formula	space group	system	method	remark	energy of formation [eV per atom]	measured
strontium cadmium tin germanide (Sr3Cd2SnGe)	Imm2	-	PET-OMat-S (machine-learned potential)	-	-0.47	-
Cd2Nb2O7	C2/m	-	PBEsol	-	-2.17	-
Ni2W2Si3Ge	P4mm	-	AM05	-	-0.13	-
C5H4P2O3Se2	P-1	-	r2SCAN+D4	-	-0.12	-
ordered PtSe1.2Te0.8	P-3m1	-	HSE06+D3(BJ)	doubtful: it includes the strain energy of another functional's geometry	-0.43	-
Li3Zn intermetallic	Fm-3m	-	AM05	doubtful: it includes the strain energy of another functional's geometry	-0.05	-
mercury magnesium telluride (Hg5Mg2Te7)	R-3m	-	SevenNet-l3i5 (machine-learned potential)	-	-0.23	-
K3RhO4	I4/mmm	-	AM05	doubtful: it includes the strain energy of another functional's geometry	-1.16	-
Mo2Pt2Se5Te3	Pm	-	PET-OMat-S (machine-learned potential)	doubtful: it includes the strain energy of another functional's geometry	-0.24	-
manganese iron boride (MnFe7B8)	Cm	-	SCAN+rVV10	doubtful: it includes the strain energy of another functional's geometry	-0.31	-
NbTi2S2Se4	P3m1	-	r2SCAN+D3(BJ)	-	-1.18	-
AgInOS	P2_1/c	-	MACE-MPA-0 (machine-learned potential)	doubtful	-0.83	-
hexagonal C40 titanium disilicide	-	-	PET-OMat-S (machine-learned potential)	-	-0.53	TiSi2 (orthorhombic, Fddd): formation enthalpy = -42.9 kcal/mol
Ti3Ni4Ge2Si2	Immm	-	WC	doubtful: it includes the strain energy of another functional's geometry	-0.76	-
TaPtSi	Pnma	-	r2SCAN+rVV10	-	-0.76	-
InAlPBi	P3m1	-	r2SCAN	-	-0.20	-
AsS2	P-3m1	-	r2SCAN+D3(BJ)	-	-0.06	-
Ta5Cr intermetallic	P-3m1	-	RPA@r2SCAN	-	0.06	-
Pb3HgS4	P4/mmm	-	LDA	-	-0.48	-
C7H8N4Se	P2_1	-	rVV10	-	-0.04	-
fluorite-type tin(IV) oxide	Fm-3m	-	r2SCAN	-	-1.62	SnO2 (P42/mnm): formation enthalpy = -580.9 kJ/mol (298 K, Barin thermochemical tables)
La4AgZn2Al intermetallic	C2/m	ordered C2/m structure	HSE06	doubtful: it includes the strain energy of another functional's geometry	-0.33	-
ordered Cs0.5Rb1.5S	P-4m2	-	r2SCAN	-	-1.21	-
PbSi7C3Ge5	R3m	-	r2SCAN+SOC	doubtful: it includes the strain energy of another functional's geometry	0.39	-
niobium molybdenum rhenium telluride (Nb2MoReTe8)	P3m1	-	r2SCAN	doubtful: it includes the strain energy of another functional's geometry	-0.30	-
Na5InF8	R-3m	started as R-3m	HSE06	-	-2.80	-
rubidium rhodium selenide (RbRhSe2)	R-3m	-	PET-OMat-S (machine-learned potential)	-	-0.68	-
Re5Al intermetallic	Cmmm	-	SevenNet-l3i5 (machine-learned potential)	-	0.00	-
SnCd4Se2Te3	R3m	-	PBEsol	-	-0.35	-
Fe5PtPdNi intermetallic	Imma	-	GAM	doubtful: it includes the strain energy of another functional's geometry	-0.02	-
Pd4In3Sn2Sb	P3m1	-	revTPSS	doubtful: it includes the strain energy of another functional's geometry	-0.41	-
La5Cd2Sn intermetallic	I4/mcm	-	r2SCAN	-	-0.45	-